Calculated properties

Crystal  Symmetry  Case  observed  Theory  Remark  Highest Γ-point phonon frequency [cm⁻¹]
trigonal molybdenum chloride (MoCl6)  P-31m, No. 162  at 2 GPa  -  DFT (LDA)  without LO-TO splitting  411
orthorhombic GeSi5  Imm2, No. 44  -  -  DFT-r2SCAN  without LO-TO splitting  509
hexagonal hafnium zirconium tin carbide (HfZrSnC)  P63mc, No. 186  -  -  DFT-PBEsol  without LO-TO splitting  586
zinc-blende SiGe  F-43m  +2.25% uniaxial strain along [110]  Si0.5Ge0.5 (diamond-type random alloy, Fd-3m): highest zone-centre phonon 490 cm⁻¹ (film, 300 K, Raman scattering)  WC  without LO-TO splitting  408
orthorhombic TaMo3 intermetallic  Immm, No. 71  -  -  DFT-r2SCAN  without LO-TO splitting  260
monoclinic ordered Mg0.75Cd0.25S0.75Se0.25  Cm, No. 8  -  -  DFT-r2SCAN  without LO-TO splitting  342
tetragonal cadmium silver zirconium sulfide (CdAg2ZrS4)  I-4, No. 82  on the lattice of CdAg2TiS4  -  PET-OMat-S (machine-learned potential)  without LO-TO splitting  366
monoclinic Gd2Si2O7  C2/m, No. 12  +1.5% biaxial strain in the (100) plane, other dimensions held  -  DFT-PBEsol  without LO-TO splitting  1031
trigonal potassium rhodium telluride (KRhTe2)  P-3m1, No. 164  -  -  rev-vdW-DF2  without LO-TO splitting  196
4H-SiC  -  -  SiC (3-layer polytype, F-43m): highest zone-centre phonon 795 cm⁻¹ (Raman)  DFT-PBEsol  without LO-TO splitting  908
L12 Pd3Fe  Pm-3m, No. 221  -  -  DFT-HSE06  without LO-TO splitting  219
orthorhombic zirconium tantalum carbide (ZrTa2C)  Cmmm, No. 65  +1% biaxial strain in the (001) plane  -  optPBE-vdW  without LO-TO splitting  715